formula & symmetry & system & functional & remark & result & experiment \\
\hline
ZrGeO$_{4}$ & I-4m2 & - & PET-OMat-S (machine-learned potential) & - & volume 12.8 Å³/atom & ZrGeO4 (I41/a): volume 10.41 Å³/atom (diffraction) \\
SnGe2C3 & Imm2 & (010) surface, 20.0 Å film, hydrogen-capped & PBE & doubtful: it includes the strain energy of another functional's geometry & surface energy relative to the bulk and H2 molecules -0.287 J/m² & - \\
GeSi$_{2}$N$_{4}$ & Pm & - & PBE & doubtful: it includes the strain energy of another functional's geometry & formation energy -0.72 eV/atom & - \\
ScTaMnCo & P4mm & (110) surface, 6.5 Å thick layer & PBEsol & doubtful & mean distance to the nearest neighbour 2.530 Å; distance between the film's outermost nuclei 4.753 Å; shortest distance between two atoms 2.447 Å & - \\